intermetallic Ta₃Au [Pm3̄n], lattice fixed to that of Hf₃Au / PET-OMat-S (machine-learned potential) (remark: without LO-TO splitting) / highest optical phonon frequency at Γ 178 cm⁻¹
intermetallic Ni₃CuAl₂ [P4/mmm] / HSE06 hybrid DFT (remark: without LO-TO splitting) / highest optical phonon frequency at Γ 361 cm⁻¹
intermetallic NbIrCo₂ [P4/mmm], (110)-plane biaxial strain: +0.8% / HSE06 hybrid DFT (remark: without LO-TO splitting) / highest optical phonon frequency at Γ 261 cm⁻¹
SrAu₂SiS₃Se [P1] / PET-MAD-S 1.6 (machine-learned potential) (remark: without LO-TO splitting) / highest optical phonon frequency at Γ 500 cm⁻¹
intermetallic Ti₂WIn [P4/mmm] / optB88-vdW (remark: without LO-TO splitting) / highest optical phonon frequency at Γ 278 cm⁻¹
W2CoIr3 [R-3m], on the lattice of Nb2CoIr3 / SevenNet-0 (machine-learned potential) (remark: without LO-TO splitting) / highest optical phonon frequency at Γ 302 cm⁻¹
D022-Mn₃Ga, uniaxial ε_[001] = +2%, ε_⊥ = 0 / PET-OMat-S (machine-learned potential) (remark: without LO-TO splitting) / highest optical phonon frequency at Γ 252 cm⁻¹
Fr2Ga2As2O [C2/m] / HSE06 hybrid DFT (remark: without LO-TO splitting) / highest optical phonon frequency at Γ 648 cm⁻¹
kesterite CZTSe [I4̄] / DFT (PBEsol) (remark: without LO-TO splitting) / highest optical phonon frequency at Γ 222 cm⁻¹ [expt.: highest zone-centre phonon 236 cm⁻¹ (powder, Raman)]
BaRuNiAs2 [I-4m2] / HSE06 hybrid DFT (remark: without LO-TO splitting) / highest optical phonon frequency at Γ 287 cm⁻¹
1T-platinum(IV) sulfide [P3̄m1], sheared by +3.38% between the [11̄00] and [0001] axes / rev-vdW-DF2 (remark: without LO-TO splitting) / highest optical phonon frequency at Γ 334 cm⁻¹ [expt.: PtS2 (P-3m1): highest zone-centre phonon 343 cm⁻¹ (film, Raman)]
intermetallic Ta₃In [P4/mmm] / PET-MAD-S 1.6 (machine-learned potential) (remark: without LO-TO splitting) / highest optical phonon frequency at Γ 169 cm⁻¹
selenium oxydifluoride [P2₁/m], pressurized to 1 GPa / rVV10 (remark: without LO-TO splitting) / highest optical phonon frequency at Γ 963 cm⁻¹
TlCu3O2 [P-3m1] / r2SCAN meta-GGA (remark: doubtful: it relaxed to a cell whose proportions differ from the given one's by over 8%; without LO-TO splitting) / highest optical phonon frequency at Γ 608 cm⁻¹
zinc-blende CdSe [F-43m], +2% biaxial strain in the (110) plane / r2SCAN meta-GGA (remark: without LO-TO splitting) / highest optical phonon frequency at Γ 160 cm⁻¹ [expt.: unstrained CdSe (zincblende, F-43m): zone-centre TO phonon 169 cm⁻¹ (300 K)]
gallium aluminum arsenide (GaAl₂As₃) [Immm] / PET-OMAD-S (machine-learned potential) (remark: without LO-TO splitting) / highest optical phonon frequency at Γ 229 cm⁻¹
intermetallic MnNi₄ [Immm] / MEAM (force field) (remark: without LO-TO splitting) / highest optical phonon frequency at Γ 300 cm⁻¹
Cu2SiSe3 [Imm2] / PET-OMAD-S (machine-learned potential) (remark: without LO-TO splitting) / highest optical phonon frequency at Γ 416 cm⁻¹
1T-titanium(IV) sulfide [P3̄m1], +1% uniaxial deformation along [112̄0] / rVV10 (remark: without LO-TO splitting) / highest optical phonon frequency at Γ 345 cm⁻¹
tungsten silicide (W₂Si) [I4/mcm] / r2SCAN meta-GGA (remark: without LO-TO splitting) / highest optical phonon frequency at Γ 498 cm⁻¹
HfNiCuSi2 [I-4m2] / DFT (PBEsol) (remark: without LO-TO splitting) / highest optical phonon frequency at Γ 531 cm⁻¹
In₅NP₃As [Imm2], -3% uniaxial deformation along [100] / DFT (PBEsol) (remark: without LO-TO splitting) / highest optical phonon frequency at Γ 412 cm⁻¹
chalcopyrite lithium indium selenide [I4̄2d] / r2SCAN meta-GGA (remark: without LO-TO splitting) / highest optical phonon frequency at Γ 344 cm⁻¹
intermetallic HfRuFeAl [F4̄3m] / r2SCAN meta-GGA (remark: doubtful; without LO-TO splitting) / highest optical phonon frequency at Γ 268 cm⁻¹
intermetallic TaZrMo₄ [F4̄3m], lattice fixed to that of HfZrMo₄ / HSE06 hybrid DFT (remark: without LO-TO splitting) / highest optical phonon frequency at Γ 332 cm⁻¹
CsRbBr2F2 [I4mm], at 1 GPa / r2SCAN meta-GGA (remark: without LO-TO splitting) / highest optical phonon frequency at Γ 290 cm⁻¹
GaAl₅SbAs₅ [P3m1], (0001)-plane biaxial strain: -3% / SevenNet-0 (machine-learned potential) (remark: without LO-TO splitting) / highest optical phonon frequency at Γ 344 cm⁻¹
ordered CaAs₀.₅P₃.₅ [P1] / DFT (PBEsol) (remark: without LO-TO splitting) / highest optical phonon frequency at Γ 468 cm⁻¹
hafnium zirconium indium nitride (HfZrInN) [P3̄m1] / DFT (PBEsol) (remark: without LO-TO splitting) / highest optical phonon frequency at Γ 535 cm⁻¹
In4AlGaP4Sb2 [P1] / r2SCAN meta-GGA (remark: without LO-TO splitting) / highest optical phonon frequency at Γ 411 cm⁻¹
SiSSe [Ima2], (010)-plane biaxial strain: +1% / r²SCAN+D3(BJ) (remark: without LO-TO splitting) / highest optical phonon frequency at Γ 583 cm⁻¹
ZnLuNO [Pmma] / r²SCAN+D4 (remark: without LO-TO splitting) / highest optical phonon frequency at Γ 556 cm⁻¹